DFT results

formula  space group  system  measured  method  energy of formation [eV per atom]
rocksalt lanthanum monosulphide  Fm$\bar{3}$m  -  formation enthalpy -2.363 eV/atom (298 K)  r2SCAN+rVV10  -2.47
CuAlSiSe4  I-4  -  -  HSE06+D3  -0.64
ErScCl$_{6}$  R$\bar{3}$  -  -  r2SCAN+rVV10  -2.56
RbTa$_{2}$AsS$_{2}$  P6$_{3}$/mmc  -  -  r2SCAN+rVV10  -1.07
aluminum orthovanadate  R$\bar{3}$  -  -  r2SCAN+rVV10  -2.78
Ba2PtAg  Fm-3m  -  -  r2SCAN meta-GGA  -0.52
Cs$_{2}$Pd$_{3}$Hg$_{4}$Pb  R$\bar{3}$m  no spin  -  r2SCAN meta-GGA  -0.28
BaAg$_{2}$Ge$_{2}$  I4/mmm  -  -  r2SCAN meta-GGA  -0.36
TlPbLaF6  Imm2  -  -  r2SCAN meta-GGA  -3.23
Cd$_{2}$Br$_{3}$Cl  R$\bar{3}$m  -  -  r2SCAN+rVV10  -1.14
L12 ThRh$_{3}$  -  -  formation enthalpy -241 kJ/mol (high-temperature direct synthesis calorimetry)  DFT (PBE)  -0.70
Ac2CoRu3B4  C2  -  -  r2SCAN meta-GGA  -0.47
CaHfN$_{2}$  R$\bar{3}$m  -  -  r2SCAN meta-GGA  -1.82
lithium carbodiimide  I4/mmm  -  -  r2SCAN+rVV10  -0.78
Li2Er8H8S9  R3m  -  -  r2SCAN meta-GGA  -1.74
NiFe$_{2}$As$_{2}$Te$_{4}$  P2$_{1}$/c  -  -  r2SCAN+rVV10  -0.13